{"formula": "PdAu", "sg": "Cm", "xc": "PET-MAD-S 1.6 (machine-learned potential)", "cell volume per atom [Å³ per atom]": 16.4}
{"formula": "tetragonal Rh3Ir", "sg": "No. 139", "xc": "PBEsol", "DOS within ~0.2 eV of E_F [states/eV per atom]": 1.153, "Fermi-surface average of v_F [10⁵ m/s]": 5.029, "direction-averaged Drude plasma frequency [eV]": 8.792, "bare in-plane plasma frequency ω_p,ab [eV]": 8.967, "unscreened plasma frequency along c [eV]": 8.431, "orientation-averaged ρλ product [10⁻¹⁶ Ω m²]": 4.073}
{"formula": "tetragonal B3As2Sb", "sg": "No. 119", "xc": "evGW0@r²SCAN", "calculated minimum direct band gap [eV]": 1.612}
{"formula": "tetragonal Zr2YN3", "sg": "No. 139", "case": "(001) plane strained biaxially by -0.5%", "xc": "SevenNet-0 (machine-learned potential)", "lowest zone-center optical phonon frequency (negative if imaginary) [1/cm]": 125.9}
{"formula": "α-ThSi2-type LaGe2", "sg": "No. 141", "xc": "r2SCAN", "lowest zone-center optical phonon frequency (negative if imaginary) [1/cm]": 59.47}
{"formula": "orthorhombic ordered GaAs0.2Sb0.8", "sg": "No. 44", "xc": "r2SCAN", "unit-cell parameter a [angstrom]": 4.278, "lattice constant b [angstrom]": 21.36, "c [angstrom]": 6.027, "D_calc [g/cm3]": 5.490, "average nearest-neighbor distance ⟨d_NN⟩ [angstrom]": 2.578}
{"formula": "LiZnN", "sg": "F-43m", "xc": "HSE06@PBE", "calculated band-gap energy [eV]": 1.92, "experiment": "band gap 1.91 eV (at an unstated temperature)"}
{"formula": "trigonal CuPd2Mg6", "sg": "No. 164", "xc": "PET-MAD-S 1.6 (machine-learned potential)", "formation enthalpy [eV/atom]": -0.34}
{"formula": "CsNaH2", "sg": "R3m", "xc": "AFQMC", "E_coh [eV/atom]": 1.819}
{"formula": "tetragonal CuAgSrGe2", "sg": "No. 119", "xc": "PET-OMat-S (machine-learned potential)", "Voigt–Reuss–Hill shear modulus [GPa]": 35.07, "isotropic Young's modulus in the Voigt–Reuss–Hill (VRH) scheme [GPa]": 88.99, "C11 [GPa]": 113.2, "C12 [GPa]": 25.65, "C13 [GPa]": 48.27, "C33 [GPa]": 108.5}
{"formula": "orthorhombic Ni5Cr", "sg": "No. 65", "case": "at the lattice parameters of WNi5", "xc": "vdW-DF-C09", "DOS within ~0.2 eV of E_F [states/eV per atom]": 1.679, "spin polarisation near the Fermi level [%]": 39.73, "largest atomic spin magnetic moment [μ_B]": 1.764}
{"formula": "orthorhombic Cu5Au3", "sg": "No. 65", "case": "(001) plane strained biaxially by -2.4%", "xc": "PBEsol", "DOS within ~0.2 eV of E_F [states/eV per atom]": 0.314, "E_strained − E_unstrained [meV atom⁻¹]": 7.891, "mean in-plane stress σ_∥ (positive = tensile) [GPa]": -4.149}
{"formula": "Ba2ZrTaO6", "sg": "Fm-3m", "xc": "r2SCAN", "formation enthalpy [eV/atom]": -3.42}
{"formula": "Au2AgIn2Sn", "sg": "P-4m2", "case": "-1.5% biaxial strain in the (001) plane", "xc": "HSE12s", "remark": "doubtful", "E_strained − E_unstrained [meV atom⁻¹]": 2.830}
{"formula": "TaV", "sg": "Pm-3m", "case": "1 + 1 superlattice", "xc": "PBEsol", "DOS within ~0.4 eV of E_F [states/eV per atom]": 1.583, "direction-averaged Drude plasma frequency [eV]": 8.402, "orientation-averaged ρλ product [10⁻¹⁶ Ω m²]": 3.765}
{"formula": "21R-SiC", "sg": "No. 160", "xc": "PET-OMAD-S (machine-learned potential)", "cell volume per atom [Å³ per atom]": 10.3, "experiment": "SiC (P3m1): volume 10.34 Å³/atom (diffraction)"}
{"formula": "tetragonal CoFe2Ge", "sg": "No. 123", "case": "ε_biax = +1% in the (100) plane, all other strains zero", "xc": "PBEsol+DMFT", "maximum long-time d-shell magnetic moment in the paramagnetic phase [μ_B]": 2.056, "maximum instantaneous local moment of a d shell [μ_B]": 2.457}
{"formula": "TiIr", "sg": "Cmmm", "case": "+1.5% biaxial strain in the (001) plane, other dimensions held", "xc": "vdW-DF-C09", "DOS within ~0.2 eV of E_F [states/eV per atom]": 0.788, "Fermi-surface average of v_F [10⁵ m/s]": 3.573, "E_strained − E_unstrained [meV atom⁻¹]": 11.83, "mean in-plane stress σ_∥ (positive = tensile) [GPa]": 8.363}
{"formula": "tetragonal AsTe3", "sg": "No. 123", "xc": "LDA", "remark": "without LO-TO splitting", "highest optical phonon frequency at Γ [1/cm]": 178}
{"formula": "hexagonal AlNaO2", "sg": "No. 194", "xc": "SCAN", "cell volume per atom [Å³ per atom]": 11.1}
{"formula": "tetragonal ordered W0.5Mo0.5Ge0.5Si1.5", "sg": "No. 123", "xc": "LDA+SOC", "DOS within ~0.4 eV of E_F [states/eV per atom]": 0.145}
{"formula": "BeCdSe2", "sg": "Cm", "case": "-0.75% biaxial strain in the (010) plane", "xc": "r2SCAN", "E_strained − E_unstrained [meV atom⁻¹]": 0.997, "mean in-plane stress σ_∥ (positive = tensile) [GPa]": -0.961}
{"formula": "tetragonal Ga4CN2O", "sg": "No. 121", "xc": "HSE06", "calculated band-gap energy [eV]": 2.73}
{"formula": "TiRu3", "sg": "P63/mmc", "xc": "PBEsol", "lowest zone-center optical phonon frequency (negative if imaginary) [1/cm]": 104.0}
{"formula": "tetragonal B2PN", "sg": "No. 122", "xc": "GFN1-xTB (tight binding)", "m_e* [mₑ]": 0.69}
{"formula": "monoclinic PdB2O4", "sg": "No. 15", "xc": "HSE06", "calculated minimum direct band gap [eV]": 1.917}
{"formula": "CaAg2S2", "sg": "P-3m1", "xc": "PET-OMAD-S+D3(BJ) (machine-learned potential)", "formation enthalpy [eV/atom]": -0.99}
{"formula": "cubic perovskite BaNbO3", "sg": "Pm-3m", "xc": "HSE06", "lowest zone-center optical phonon frequency (negative if imaginary) [1/cm]": 134.2}
{"formula": "SrPbMgO2ICl", "sg": "Cm", "xc": "PBEsol", "m_h* (harmonic average over directions) [mₑ]": 1.006, "Voigt–Reuss–Hill shear modulus [GPa]": 16.95, "isotropic Young's modulus in the Voigt–Reuss–Hill (VRH) scheme [GPa]": 42.56, "VRH Poisson's ratio": 0.256, "longitudinal sound speed in the polycrystalline material [km s⁻¹]": 3.106}
{"formula": "hexagonal BiBaLi", "sg": "No. 187", "xc": "AM05", "cell volume per atom [Å³ per atom]": 33.0}
{"formula": "hexagonal PbNb2C", "sg": "No. 194", "xc": "PET-OMat-S (machine-learned potential)", "bulk modulus K [GPa]": 131}
{"formula": "monoclinic As2Se3", "sg": "No. 12", "xc": "HSE06+D3(BJ)", "calculated band-gap energy [eV]": 0.96, "experiment": "As2Se3 (amorphous): optical gap 1.75 eV (approximate)"}